Formula	Symmetry	System	Functional	Remark	Result	experiment
W2MoS3Se3	Cm	-1.6% biaxial strain in the (001) plane	optB88-vdW	-	mean atomic volume 19.5 Å3/atom	-
Ho3Co3Hg	Cmcm	-	PBE	-	formation energy -0.26 eV per atom	-
NiAs-type CrSb	P63/mmc	+2% uniaxial strain along [11-20]	LDA	-	density of states within about 0.2 eV of the Fermi energy 0.582 states/eV per atom; ⟨vF⟩ 4.540 10⁵ m/s; near-EF spin polarization 29.66 %; maximum local spin moment 3.002 μB	unstrained CrSb (P63/mmc): ordered moment = 2.7 μB (for Cr, 298 K, neutron diffraction)
MoReS2Se2	Cm	+3% biaxial strain in the (100) plane	PBE+D3(BJ)	-	mean atomic volume 18.9 Å3/atom	-
GaScO3	R3m	-	r2SCAN	-	harmonic mean of the directional hole effective masses 0.730 m_e	-
LuGaYN3	Imm2	at 12 GPa	PET-OMat-S (machine-learned potential)	-	mean atomic volume 12.0 Å3/atom	-
ZrSSe	-	sheet	PBE	doubtful	conduction band minimum below the vacuum level 5.33 eV	-
K3TaO8	I-42m	-0.75% biaxial strain in the (001) plane	r2SCAN	without LO-TO splitting	highest Γ-point phonon frequency 903 1/cm	unstrained K3TaO8 (I-42m): highest zone-centre phonon = 833 cm⁻¹ (powder, room-temperature Raman)
ordered AlSe0.5S0.5	-	sheet, +3% biaxial strain in its plane	PET-MAD-S 1.6 (machine-learned potential)	-	E(ε) − E(0) 17.40 meV/atom; mean normal membrane stress (tension positive) 2.975 N/m	-
Ba2AlTaO6	Fm-3m	-	MACE-MPA-0 (machine-learned potential)	without LO-TO splitting	highest Γ-point phonon frequency 742 1/cm	-
ordered Hg0.5Cd0.5Se0.5Te0.5	R3m	-	RPBE	-	formation energy -0.42 eV per atom	-
alpha-PbO2-type titanium dioxide	-	+0.75% biaxial strain in the (100) plane	PBE	-	calculated lowest direct bandgap 2.570 eV	unstrained TiO2 (anatase, I41/amd): smallest direct gap = 3.98 eV (experiment quoted from earlier work)
alpha-quartz silica	-	-	RPBE	-	calculated energy gap 5.96 eV	band gap = 8.9 eV (hexagonal, direct)
α-germanium telluride	-	+1.5% uniaxial strain along [11-20]	LDA	-	mean atomic volume 26.2 Å3/atom	unstrained GeTe (Fm-3m): volume = 27.27 Å³/atom (diffraction)
NaCl-type tin telluride	-	-	r2SCAN	-	compression modulus 44 GPa	bulk modulus = 37.8 GPa (isotropic average of measured elastic constants)
LiCuH2	P6_3/mmc	-	PBE	-	energy per atom referenced to the P4/mmm structure 72.73 meV/atom	-